Calculated properties

Q: What does r2SCAN+D4 give for PCl$_4$ in P1?
A: The atomic volume is 29.4 Å³/atom.

Task: estimate the DFT-r2SCAN result for Li10Cu2BN5 in P-3m1.
Answer: calculated direct band gap 0.85 eV

Task: estimate the r2SCAN+rVV10 result for ZnPtPdLi in I4/mmm.
Answer: atomic volume 13.2 Å³/atom

Q: What does PBEsol+DMFT at 600 K, paramagnetic give for NiY$_2$BaO$_5$ in Immm (double counting: following, kelvin: 600)?
A: The PM-phase electronic gap within DMFT is 2.7 eV, the maximum persistent local moment μ$_{loc}$ (one Cartesian component, paramagnetic DMFT) is 1.9 μ_B and the largest instantaneous local magnetic moment along one axis from DMFT is 1.90 μ_B.
In experiments on NiY2BaO5 (Immm), the band gap is 2.3 eV (photoemission and inverse photoemission).

Q: What does DFT-r2SCAN give for Li2NiN in P6/mmm?
A: The density is 3.36 g/cm³, the decomposition energy (negative if stable) is -3 meV/atom, the energy of cohesion is 3.54 eV atom⁻¹ and the DOS at E$_F$ is 0.07 per eV per atom.

Task: estimate the DFT-r2SCAN result for FeNiLiO$_4$ in P2/m.
Answer: atomic volume 9.8 Å³/atom

Task: estimate the DFT-HSE06 result for O3-lithium chromium oxide.
Answer: calculated direct band gap 5.03 eV and density 4.35 g/cm³

Q: What does G0W0 with the Bethe-Salpeter equation (from r2SCAN) give for Cs2HgZnF6 in Fm-3m?
A: The calculated E$_g$^opt (G0W0+BSE) is 4.19 eV, the lowest direct exciton energy (G0W0+BSE) is 4.19 eV and the calculated exciton binding energy included in the optical gap is 0.77 eV.